Task: estimate the GFN1-xTB (tight binding) result for As$_3$Ga$_5$InP$_3$ (Pm) (uniaxial strain ∥ [001]: +3%, transverse dimensions constant).
Answer: strain energy 7.307 meV per atom and uniaxial tensile stress (negative in compression) 3.236 GPa

Q: What does PBEsol give for TiWO$_5$ (titanium tungsten oxide) (Pmn2$_1$) (under uniaxial strain of -2% in the [010] direction)?
A: The calculated VBM–CBM gap is 0.70 eV.

Task: estimate the PBE+D3(BJ) result for B$_3$GaN$_2$P$_2$ (Imm2).
Answer: lattice parameter a 3.001 angstrom, b lattice parameter 14.90 angstrom, c-axis length 5.092 angstrom, calculated density 2.801 g/cm3, nearest-neighbor distance averaged over all atoms 1.705 angstrom and shortest N–X distance (X in the first shell) 1.430 angstrom

Q: What does PBE give for RuNbO$_4$ (ruthenium niobium oxide) (Cmmm)?
A: The lowest optical phonon frequency at Γ (imaginary shown as negative) is -155.9 cm^-1.

Q: What does PBEsol give for Ag3In3SnSb (Pmm2)?
A: The volume per atom is 23.0 Å³/atom.

Task: estimate the r2SCAN result for berthierite (FeS$_4$Sb$_2$) (at 4 GPa).
Answer: lattice parameter a 10.99 angstrom, b lattice parameter 3.611 angstrom, c-axis length 13.34 angstrom, calculated density 5.366 g/cm3, nearest-neighbor distance averaged over all atoms 2.343 angstrom and shortest Fe–X distance (X in the first shell) 2.213 angstrom
Experiment gives FeS4Sb2 (Pnma) a = 11.423, b = 3.765, c = 14.174 Å (diffraction, on the paper's own axes). Experiment gives FeS4Sb2 (berthierite, Pnma) at ambient pressure a density of 4.64 g/cm³.

Q: What does PBE give for Al2PAs (R3m) (remark: without LO-TO splitting)?
A: The highest-frequency Γ mode without LO–TO splitting is 408 cm^-1.

Task: estimate the PBE result for Sc2InN3 (P-3m1).
Answer: configurational energy relative to the ordered C2/m structure containing 44% unlike pairs -5.282 meV per atom

Q: What does r2SCAN give for ordered Hf$_{0.75}$Zr$_{0.25}$N (Pm-3m)?
A: The DOS within ~0.2 eV of E$_F$ is 0.312 states/eV per atom, the G$_{VRH}$ is 169.6 GPa, the Young's modulus (Voigt–Reuss–Hill average) is 424.5 GPa, the elastic stiffness c11 is 611.5 GPa, the elastic stiffness c12 is 121.4 GPa and the elastic stiffness c44 is 132.1 GPa.

Q: What does LDA give for Co$_3$NiSi$_8$ (cobalt nickel silicide) (R-3m) (under uniaxial strain of -1% in the [1-100] direction)?
A: The volume per atom is 12.2 Å³/atom.

Task: estimate the PET-OMat-S (machine-learned potential) result for Ag$_4$PSbSr (R3m).
Answer: lowest optical phonon frequency at Γ (imaginary shown as negative) 26.17 cm^-1

Q: What does PBE+D3(BJ) give for 1T-platinum disulphide (P-3m1) (fixed PtSe$_2$ cell)?
A: The calculated VBM–CBM gap is 0.24 eV.
Experimentally, unstrained PtS2 (P-3m1) has a band gap of 0.95 eV (layer-type structure).